{"formula": "B20 nickel monosilicide", "case": "ε_biax = +0.8% in the (001) plane", "xc": "DFT (PBE)", "cell volume per atom [Å³/atom]": 12, "observed": "unstrained NiSi (Pnma): volume = 12.15 Å³/atom (diffraction)"}
{"formula": "Na2CoGeO4", "sg": "No. 31", "case": "ε_biax = -1% in the (100) plane", "xc": "SevenNet-l3i5 (machine-learned potential)", "cell volume per atom [Å³/atom]": 14, "observed": "unstrained Na2CoGeO4 (Pc): volume = 13.38 Å³/atom (diffraction)"}
{"formula": "La3BiAl2O9", "sg": "No. 123", "xc": "vdW-DF", "remark": "doubtful: it includes the strain energy of another functional's geometry", "ΔEf [eV/atom]": -2.7}
{"formula": "zinc-blende cadmium(II) telluride", "sg": "No. 216", "case": "uniaxial [001] strain of +1.2%", "xc": "rSCAN", "cell volume per atom [Å³/atom]": 35, "observed": "unstrained CdTe (F-43m): volume = 34.01 Å³/atom (diffraction)"}
{"formula": "potassium trifluorocobaltate(II)", "sg": "No. 123", "case": "uniaxial [100] strain of -1%", "xc": "HSEsol", "largest atomic spin magnetic moment [μB]": 2.768, "observed": "unstrained KCoF3 (P4/mmm): ordered moment = 3.33 μB (powder, for Co, neutron diffraction)"}
{"formula": "HfNb2CN2", "sg": "No. 156", "case": "+6.75% shear, axes [1-100] and [0001]", "xc": "DFT (PBE)", "theoretical band gap Eg [eV]": 0.0}
{"formula": "RuCuAl4", "sg": "No. 123", "xc": "DFT (PBE)", "DOS within ~0.2 eV of EF [states/eV per atom]": 0.341}
{"formula": "zirconium disulphide", "sg": "No. 14", "case": "ε_biax = +1.6% in the (010) plane", "xc": "PBE0@PBE", "theoretical band gap Eg [eV]": 2.4, "observed": "unstrained ZrS2 (phase not stated): band gap = 1.68 eV (indirect)"}
{"formula": "ordered Si0.5Ge0.125Sn0.375", "sg": "No. 8", "case": "ε_biax = -4.5% in the (001) plane", "xc": "DFT (LDA)", "DOS within ~0.2 eV of EF [states/eV per atom]": 0.171, "energy difference ΔE with respect to the unstrained lattice [meV/atom]": 39.14, "average in-plane stress (tensile positive) [GPa]": -5.815}
{"formula": "NaCu3O2", "sg": "No. 166", "xc": "WC", "directional harmonic mean hole mass ⟨1/mh*⟩⁻¹ [m₀]": 0.823}
{"formula": "NiAg2", "sg": "No. 71", "xc": "DFT (r2SCAN)", "remark": "doubtful: it includes the strain energy of another functional's geometry", "ΔEf [eV/atom]": 0.3}
{"formula": "wurtzite indium monoarsenide", "case": "ε_biax = -1.5% in the (0001) plane", "xc": "PET-OMAD-S (machine-learned potential)", "energy difference ΔE with respect to the unstrained lattice [meV/atom]": 4.478, "average in-plane stress (tensile positive) [GPa]": -1.716}
{"formula": "MoAg", "sg": "No. 65", "case": "ε_biax = -2.4% in the (100) plane", "xc": "DFT (r2SCAN)", "a-axis lattice constant [Å]": 3.517, "lattice parameter b [Å]": 3.972, "lattice parameter c [Å]": 4.599, "ρ [g/cm^3]": 10.54, "average distance from each atom to its closest neighbor [Å]": 2.653, "minimum first-shell coordination distance d_min of Mo [Å]": 2.653}
{"formula": "K5AuSb2", "sg": "No. 166", "xc": "HSE06@PBE", "theoretical band gap Eg [eV]": 1.4}
{"formula": "IrNi3Si4", "sg": "No. 6", "xc": "DFT (PBE)", "minimum first-shell coordination distance d_min of Ir [Å]": 2.364, "distance from Ir to its farthest first-shell neighbor [Å]": 2.814}
{"formula": "BiIn3O6", "sg": "No. 146", "xc": "MACE-MPA-0 (machine-learned potential)", "Hill-averaged shear modulus GH [GPa]": 50.45, "E_Hill [GPa]": 134.2, "elastic stiffness c11 [GPa]": 224.8, "elastic stiffness c12 [GPa]": 124.0, "elastic stiffness c13 [GPa]": 91.00, "elastic stiffness c33 [GPa]": 158.7}